- cubic ordered Mg0.75Cd0.25O (space group No. 221): DFT-PBEsol (remark: doubtful) harmonic average of the effective mass of holes over crystal directions 0.594 m_0
- Ti7IrSi8 (space group Pm): DFT-PBEsol atomic volume 14.3 Å^3/atom
- orthorhombic CdIn2Se4 (space group No. 39): HSE06@PBE calculated E_g 1.49 eV; vs experiment: CdIn2Se4 (P-42m): band gap = 1.55 eV (photocurrent spectral response in a photoelectrochemical cell)
- tetragonal NbOCl3 (space group No. 136), (001) in-plane biaxial strain of -3.6%: rev-vdW-DF2 energy relative to the unstrained structure 8.344 meV/atom, direction-averaged in-plane stress σ_ip (positive for tension) -1.572 GPa
- VCl2I2 (space group Cmmm), on the lattice of TaCl2I2: DFT (LDA) magnetization M 0.20 μB per atom
- rhombohedral Hf2Ta2NbC5 (space group No. 166), (0001) in-plane biaxial strain of -2%: DFT-PBEsol (0001) out-of-plane strain 1.324 %
- cubic NaPb (space group No. 221): PET-MAD-S 1.6 (machine-learned potential) structural energy difference relative to the P4/mmm form 1.49 meV/atom
- cubic TiSiO4 (space group No. 216): DFT (LDA) CBM effective mass 3.25 m_0
- monoclinic AgMnVF6 (space group No. 5): PBE+U a 16.16 angstrom, b-axis length 9.355 angstrom, lattice parameter c 5.298 angstrom, β (conventional cell) 90.10 degrees
- cubic Mg2Sn (space group No. 225), keeping the Mg2Pb lattice: PW91 calculated E_g 0.00 eV; vs experiment: unstrained Mg2Sn (antifluorite, Fm-3m): band gap = 0.35 eV (at 0 K)
- fluorite HfH2 (space group Fm-3m): MACE-MPA-0 (machine-learned potential) lowest optical phonon frequency at Γ (imaginary shown as negative) 963.6 cm⁻¹
- L12 MgAg3, (001) in-plane biaxial strain of +1.5%: DFT-PBEsol (remark: without LO-TO splitting) highest Γ-point phonon frequency 226 cm⁻¹
- WMoO6 (space group Pmm2), -1.5% biaxial strain in the (001) plane: DFT-PBEsol maximum distance from W to its first-shell neighbors 1.883 angstrom, (001) out-of-plane strain 1.512 %
- monoclinic Ti4CN3 (space group No. 12), (001) in-plane biaxial strain of -1.2%: PET-OMat-S (machine-learned potential) energy relative to the unstrained structure 5.102 meV/atom, direction-averaged in-plane stress σ_ip (positive for tension) -7.109 GPa
- monoclinic SnHfSiO6 (space group No. 3): DFT-PBEsol distance from tin to the closest atom in its first coordination shell 1.929 angstrom, maximum distance from Sn to its first-shell neighbors 1.929 angstrom
- W2MoSi6 (space group C222), +2.4% biaxial strain in the (100) plane: r2SCANh calculated E_g 0.46 eV
- monoclinic ordered Sn0.75Ge0.25O (space group No. 8), at p = 4 GPa: rev-vdW-DF2 harmonic average of the effective mass of holes over crystal directions 1.003 m_0
- orthorhombic Ba2CaNb3O9 (space group No. 65): MACE-MPA-0 (machine-learned potential) atomic volume 13.9 Å^3/atom
- 2H-SnS2, (0001) in-plane biaxial strain of +1%: r2SCAN+rVV10 (remark: without LO-TO splitting) highest Γ-point phonon frequency 343 cm⁻¹; vs experiment: unstrained SnS2 (P-3m1): highest zone-centre phonon = 339 cm⁻¹ (single crystal, room-temperature far-infrared reflectivity)
- rhombohedral PbZnS2 (space group No. 166): PET-OMat-S (machine-learned potential) bulk modulus K 63 GPa
- monoclinic Sn3Ge4Te7 (space group No. 12): DFT-PBE enthalpy of formation -0.16 eV per atom
- orthorhombic Al3P2As (space group No. 44), +2% uniaxial deformation along [001], cell otherwise fixed: DFT-PBEsol static relative permittivity 11.0
- alpha-GeTe, under uniaxial strain of -1.2% in the [0001] direction: DFT-PBEsol lowest optical phonon frequency at Γ (imaginary shown as negative) 68.65 cm⁻¹
- trigonal ordered Hg0.25Cd0.75S0.75Se0.25 (space group No. 156): DFT-PBEsol lowest optical phonon frequency at Γ (imaginary shown as negative) 26.98 cm⁻¹
- σ-Ta2Al (space group No. 136), at p = 7.5 GPa: PET-OMAD-S (machine-learned potential) atomic volume 16.0 Å^3/atom
- ordered W0.5Mo0.5Se2, free-standing 2D crystal: rSCAN calculated E_g 1.55 eV
- Ge3Si5 (space group Pmm2), +1.5% biaxial strain in the (001) plane: GW (G0W0 from PBE) (remark: doubtful: the step to a band edge, which was taken from another method's bands, may not hold here) calculated lowest direct bandgap 0.828 eV
- rhombohedral Cd3Ga2O6 (space group No. 160): DFT-PBE enthalpy of formation -1.40 eV per atom
- rhombohedral CoNi3 (space group No. 166): PET-OMat-S (machine-learned potential) (remark: without LO-TO splitting) highest Γ-point phonon frequency 295 cm⁻¹
- cubic La2ZnHfO6 (space group No. 225): DFT-PBEsol enthalpy of formation -2.96 eV per atom
- cubic ScN (space group No. 225), keeping the NbN lattice: DFT-PBEsol (remark: without LO-TO splitting) highest Γ-point phonon frequency 365 cm⁻¹; vs experiment: ScN (Fm-3m): highest zone-centre phonon = 340.7 cm⁻¹ (film, spectroscopic ellipsometry)
- NaNO2 (space group Imm2), +4.5% shear strain between [001] and [100]: PET-MAD-S 1.6 (machine-learned potential) lowest optical phonon frequency at Γ (imaginary shown as negative) 123.4 cm⁻¹